DFT results

Formula  Symmetry  System  experiment  Method  Volume [Å³/atom]
Cd2Mg2STe3  P3m1  -  -  vdW-DF3-opt1  31.0
strontium indium oxide Sr$_2$In$_2$O$_5$  P4/mmm, no. 123  -  Sr2In2O5 (Ima2): volume = 15.46 Å³/atom (diffraction)  AM05  15.5
tin silicide SnSi$_2$  P3m1, no. 156  +2.4% biaxial strain parallel to (0001)  -  DFT (PBEsol)  25.4
InCuSb2  Cmmm  -  -  PET-OMAD-S (machine-learned potential)  24.1
InAsS3  Cmc21  -  -  r²SCAN+D3(BJ)  21.7
HgTlAlSeTe$_3$  P1, no. 1  -  -  r2SCAN meta-GGA  33.1
AgInSO$_5$  C2/c, no. 15  -  -  MACE-MPA-0 (machine-learned potential)  14.4
scandium potassium selenide ScKSe$_2$  R3m, no. 160  -  -  optB88-vdW  28.7
beryllium selenide BeSe  P4/nmm, no. 129  uniaxially strained by -1% along [100]  -  GFN1-xTB (tight binding)  19.2
intermetallic Mg$_4$Au$_4$Cd$_3$Ga  P$\bar{4}$3m, no. 215  -  -  TM  21.3
La$_2$NbAsO$_8$  I$\bar{4}$m2, no. 119  -  -  WC  15.8
cadmium gallium oxide CdGa$_2$O$_4$  P$\bar{4}$2m, no. 111  +2.4% biaxial strain parallel to (001)  -  GFN1-xTB (tight binding)  15.2
PtAgCuAl3  Pmm2  -  -  vdW-DF-cx  17.1
Al$_3$P$_2$Sb  I$\bar{4}$m2, no. 119  -  -  DFT-LDA  22.5
Mg2Cd2S3Se  P3m1  -  -  PET-OMat-S (machine-learned potential)  25.5
barium oxide BaO  F$\bar{4}$3m, no. 216  -  -  r²SCAN-L  25.9